DFT results

crystal	symmetry	theory	unit-cell parameter a [Å]	cell length c [Å]	calculated density [g/cm3]	mean distance to the closest neighbouring atom [Å]	mean Zn–neighbor distance (4 nearest neighbors) [Å]	lab value
wurtzite zinc monoselenide	P6_3mc	DFT-r2SCAN	3.999	6.571	5.267	2.453	2.454	a = 4.003, c = 6.54 Å (single crystal), density = 5.266 g/cm³ (wurtzite)